According to WC, FeGa2Si in P63/mmc (-2.4% biaxial strain in the (0001) plane) has a near-Fermi-level density of states (DOS, window half-width ≈ 0.2 eV) of 0.422 states/eV per atom, an E_strained − E_unstrained of 18.09 meV atom⁻¹ and a ⟨σ∥⟩ (tension positive) of -9.332 GPa.
At the optPBE-vdW level, rock-salt stannous selenide (-4.5% uniaxial strain parallel to [111]) shows a lowest optical phonon frequency at Γ (imaginary shown as negative) of -44.83 cm⁻¹.
As measured, unstrained LuAuGe (P63mc) has a volume of 19.68 Å³/atom (diffraction). According to PBEsol, LuAuGe in P63mc (-1% uniaxial strain along [1-100]) has a mean atomic volume of 19.4 Å3/atom.
At the rVV10 level, SrNiCuZn in R3m shows a mean atomic volume of 20.5 Å3/atom.
According to DD-RSH-CAM, BaHfSiO5 in C2/c has a calculated energy band gap of 7.83 eV.
According to B3LYP+SOC, BeGaAlSe4 in I-4 (+0.8% (001) biaxial strain) (remark: without LO-TO splitting) has a highest-frequency Γ mode without LO–TO splitting of 460 cm⁻¹.
At the LDA level, SrMgIn2 in Fm-3m shows a formation energy per atom of -0.36 eV atom⁻¹.
At the PBEsol level, Ba4Zr3PbO12 in Im-3m (remark: doubtful: two programs disagree under PBEsol) shows a lowest optical phonon frequency at Γ (imaginary shown as negative) of -43.38 cm⁻¹.